DFT results

Within PBEsol, the (010) surface of Si2GeSn (Cm) (7.7 Å film) is found to have a mean NN distance of 2.504 Å, a slab thickness d between the centres of the outermost atoms of 5.351 Å and a separation of the closest pair of atoms of 2.375 Å.
GaAl3PSb2As (Pm) was studied in PBEsol+D3 (remark: doubtful: it includes the strain energy of another functional's geometry), where its alloy formation enthalpy from the Pm parent compounds GaAl3PAs3 and GaAl3PSb3 equals 2.354 meV/atom.
Within r²SCAN, a (110) slab of LiIrGa2 (Fm-3m) (4.3 Å thick film) is found to have a mean NN distance of 2.534 Å, a slab thickness d between the centres of the outermost atoms of 2.820 Å and a separation of the closest pair of atoms of 2.453 Å.
Within MACE-MPA-0+D3(BJ) (machine-learned potential), Y2Sc2InN5 (I4mm) is found to have a softest optical mode frequency at q = 0 (negative if unstable) of 95.25 cm⁻¹.
rock-salt HfN (Fm-3m) was studied in WC, where its D(E) averaged from about 0.4 eV below to about 0.4 eV above E_F equals 0.316 states/eV per atom.
Within PBE0@PBE, Al2O3 (aluminum(III) oxide) (R-3) is found to have a theoretical energy band gap of 8.5 eV. In experiments on Al2O3 (R-3c), the band gap is 8.8 eV.
V_{S}^{0} (site 2 of 4) in TiMoS2Se2 (P3m1) (36 atoms per supercell, pure elements as reference) was studied in PBE+D3(BJ), where its formation enthalpy equals 3.6 eV.
Within WC, N substituting for O in rock-salt SrO (Fm-3m) (1 in 16) is found to have a total magnetic moment per cell of 1 μ_B and a maximum local spin moment of 0.698 μ_B.